Mg3ZnAl3Si2 (No. 189) by r²SCAN -> formation energy -0.07 eV per atom
LiAl2B4 (Immm) by r²SCAN -> volume 9.3 Å³ per atom
YSn2 (No. 63) by r²SCAN -> density 6.85 g/cm³, energy above competing phases -20 meV/atom, cohesive energy 4.19 eV/atom, states at Fermi level 0.39 per eV per atom
BaMg4Ge3 (P4/mmm) by HSE06 with spin-orbit coupling -> inversion energy by HSE06 (negative if inverted) 0.02 eV, band gap by HSE06 with spin-orbit coupling 0.00 eV
SrLaOs2N4 (I4/mmm) by GGA-PBEsol -> phonon-limited resistivity at 300 K along the best direction 6.64 μΩ cm, ratio of the highest to the lowest resistivity by direction 5.44, phonon-limited resistivity at 77 K by Ziman's formula 1.21 μΩ cm, rise of the phonon-limited resistivity with temperature at 300 K 0.424 % per K, Drude lifetime of the electrons at 300 K 15.5 fs, plasma energy in PBEsol 5.88 eV
Mg3ZrHg5 (No. 107) by r²SCAN+rVV10 -> net magnetic moment 0.00 μB per atom
PbSn2Cl6 (No. 19), window: 120 400 by r²SCAN+rVV10 -> strongest Raman line between 120 and 400 cm⁻¹ 166 cm⁻¹, scattering efficiency of the strongest Raman line between 120 and 400 cm⁻¹ 492.1 10⁻⁹ per cm and steradian, scattering efficiency of all the Raman lines between 120 and 400 cm⁻¹, longitudinal ones aside 1540.6 10⁻⁹ per cm and steradian, share of the strongest Raman line between 120 and 400 cm⁻¹ in the spectrum's area 21 %, highest vibration at Γ, without the longitudinal shift 245 cm⁻¹
LiFe2Co2P12 (C2/m) by r²SCAN -> formation energy -0.46 eV per atom
Na2TlTaSe4 (Fmm2) by r²SCAN -> formation energy -1.01 eV per atom
Na3SrB5O10 (No. 2) by r²SCAN+rVV10 -> volume 11.4 Å³ per atom [experimental value: volume = 11.75 Å³/atom (200 K, diffraction)]
Zr2Rh (No. 180) by GGA-PBEsol -> formation energy -0.56 eV per atom
Na2PdAs2 (No. 63) by r²SCAN -> calculated least direct gap 0.61 eV
ZnInO(BO3) (C2/m) by r²SCAN -> volume 10.7 Å³ per atom
InS (I4/mmm) by r²SCAN+rVV10 -> mean electron effective mass 0.33 electron masses [experimental value: InS (orthorhombic, Pnnm): electron mass = 0.4 m_e]
ordered K0.2Na0.8Cl (No. 12) by the Bethe-Salpeter equation (on r²SCAN's bands) -> binding energy of the lowest singlet exciton by the Bethe-Salpeter equation 1.007 eV, height of the first bright exciton above the lowest singlet 0.000 meV, separation of the lowest singlet from the first that isn't dark 0.000 meV, total oscillator strength of the first bright exciton 3.83 per nm³, best-polarised oscillator strength of the first bright exciton 11.5 per nm³, height of the lowest singlet exciton above the lowest triplet 131.0 meV
KYOsH6 (No. 216) by r²SCAN -> net magnetic moment 0.00 μB per atom